When WMo2Se6 in Cm is calculated with r²SCAN+D4, the volume is 20.9 Å³/atom.
When MnThF8 in Amm2 is calculated with DFT (r2SCAN), the volume is 15.6 Å³/atom.
When LaMn in Pm-3m is calculated with DFT (r2SCAN), the volume is 27.5 Å³/atom.
We ran r²SCAN+rVV10 on Cs2CeAt6 in I4/m and found that its volume is 49.1 Å³/atom.
When Na2MnPdF6 in P21/c is calculated with r²SCAN+U, the volume is 12.8 Å³/atom.
When HfSnCl6 in R-3 is calculated with r²SCAN+rVV10, the volume is 26.8 Å³/atom.
We ran r²SCAN+rVV10 on Na2IrO3 in C2/m and found that its volume is 11.1 Å³/atom.
We ran DFT (r2SCAN) on Tl3SeF in P21/m and found that its volume is 28.6 Å³/atom.
We ran DFT (r2SCAN) on Na6MnO4 in P63mc and found that its volume is 13.4 Å³/atom.
When CsCd4Bi3 in P4/mmm is calculated with r²SCAN+rVV10, the volume is 33.1 Å³/atom.
When Na9PdO5 in R3m is calculated with DFT (r2SCAN), the volume is 14.8 Å³/atom.
Experimentally, Cs3As (P63cm) has a volume of 46.77 Å³/atom (293 K, diffraction). When Cs3As in Fm-3m is calculated with DFT (r2SCAN), the volume is 43.3 Å³/atom.